Compound & Symmetry & Case & Method & Remark & Result & measured \\
\hline
Cu$_{2}$SrO$_{2}$ & I4$_{1}$/amd, tetragonal & - & r2SCAN-L & - & computed E$_{g}$ 2.01 eV & band gap = 3.2 eV (p-type) \\
MnSbS2Br & C2/m & -3% biaxial strain in the (001) plane & HSEsol & - & magnetic moment per atom 1.00 Bohr magnetons per atom & - \\
SnTiMoSe6 & P3m1 & on the lattice of SnZrMoSe6 & r2SCAN+rVV10 & doubtful & N(E) within ~0.2 eV of E$_{F}$ 0.281 states/eV per atom; near-E$_{F}$ spin polarization -22.75 %; largest local spin magnetic moment μ$_{spin}$ 0.125 μB & - \\
CuAg & P4/mmm, tetragonal & [100] axis strained uniaxially by +2% & EAM (force field) & - & volume 14.7 Å³ per atom & - \\
Hg$_{2}$Mg$_{2}$SeTe$_{3}$ & P3m1, trigonal & - & HSE06 & - & computed minimum direct band gap 0.576 eV & - \\
NiFeAg$_{2}$Co$_{6}$ & Amm2, orthorhombic & - & PBEsol & - & theoretical density 9.472 g/cc; mean nearest-neighbour (NN) spacing 2.454 Å; cell parameter a 3.991 Å; unit cell dimension b 2.570 Å; c lattice constant 23.38 Å; average of the 12 shortest interatomic distances from the Ag site 2.798 Å & - \\
IrPrSi & P4/nmm, tetragonal & - & r²SCAN & - & volume 20.5 Å³ per atom & - \\
Ge$_{2}$S$_{2}$SeTe & Pm, monoclinic & - & vdW-DF3-opt2 & doubtful: it includes the strain energy of another functional's geometry & formation energy -0.14 eV per atom & - \\
CuRuNb2 & P4/mmm & - & PBEsol & - & N(E) within ~0.4 eV of E$_{F}$ 0.949 states/eV per atom & - \\
IrRuLaAsP & C222, orthorhombic & - & BLYP & - & N(E) within ~0.4 eV of E$_{F}$ 0.530 states/eV per atom & - \\
Cd$_{5}$ZnBa$_{5}$ & Amm2, orthorhombic & +2% biaxial strain in (001), no Poisson relaxation & r²SCAN & - & N(E) within ~0.4 eV of E$_{F}$ 0.881 states/eV per atom; strain energy E$_{s}$ 4.503 meV per atom; half-trace of the in-plane stress tensor (compression negative) 0.968 GPa & - \\
WSi3C4 & R3m & - & LDA & - & N(E) within ~0.2 eV of E$_{F}$ 0.215 states/eV per atom & - \\
CrLiS$_{2}$ & C2/m, monoclinic & - & AM05 & - & largest local spin magnetic moment μ$_{spin}$ 2.661 μB & CrLiS2 (P-3m1): ordered moment = 2.26 μB (powder, for Cr, neutron diffraction) \\
Hf$_{3}$ScC$_{2}$Te$_{2}$ & P3m1, trigonal & - & r²SCAN & - & theoretical density 10.11 g/cc; mean nearest-neighbour (NN) spacing 2.483 Å; cell parameter a 3.522 Å; c lattice constant 13.15 Å; average of the 6 shortest interatomic distances from the Te site 2.942 Å & - \\
diyttrium carbide electride & R-3m, rhombohedral & strained +1.8% in shear between [0001] and [11-20] & MACE-MPA-0 (machine-learned potential) & - & strain energy E$_{s}$ 0.148 meV per atom; stress in shear 0.118 GPa & - \\
CrPTe3 & C2/m & +2% biaxial strain in the (001) plane & HSE06 & - & magnetic moment per atom 0.56 Bohr magnetons per atom & - \\